ordered Sn$_{0.5}$Ge$_{1.5}$SiN$_{4}$ (Pm), shear strain of +1.5% between the [010] and [001] directions by DFT-PBE -> ⟨d$_{NN}$⟩ 1.808 Å, shortest Sn–X distance (X in the first shell) 1.970 Å, longest center-to-vertex distance in the Sn coordination polyhedron 2.029 Å
TaAs (I41md) by DFT-PBE (remark: without LO-TO splitting) -> top zone-centre optical mode 250 cm-1; vs experiment: highest zone-centre phonon = 260.9 cm⁻¹ (non-centrosymmetric body-centred tetragonal, single crystal, 300 K, polarized Raman scattering)
cubic perovskite BaNbO3 (Pm-3m) by DFT-PBE -> V/N 14.1 Å³/atom; vs experiment: volume = 13.18 Å³/atom (diffraction)
IrCo$_{3}$Si$_{4}$ (R3), uniaxial [0001] strain of +2%, laterally clamped by GFN1-xTB (tight binding) -> strain-induced change in total energy 3.490 meV/atom, uniaxial normal stress (compression negative) 4.330 GPa